First-principles data

compound & functional & ΔEf [eV per atom] & expt. \\
\hline
Cr3Si-type AlNb₃ & rVV10 & -0.18 & formation enthalpy -77 kJ/mol, or -0.2 eV/atom (powder, 298 K, Knudsen effusion vapour pressure) \\
hexagonal CrSi₂ & AM05 & -0.53 & formation enthalpy -19.14 kcal/mol (298 K) \\